First-principles data

1. Zn5Cd2S7 [R3m]: DFT (r2SCAN) enthalpy of formation -0.92 eV atom⁻¹
2. CuCsC2 [P42/mmc], +1.5% strain along [110], no Poisson relaxation: DFT (r2SCAN) (remark: without LO-TO splitting) highest optical phonon frequency at Γ 1961 cm⁻¹ [experimental value: unstrained CuCsC2 (P42/mmc): highest zone-centre phonon 1945 cm⁻¹ (powder, Raman)]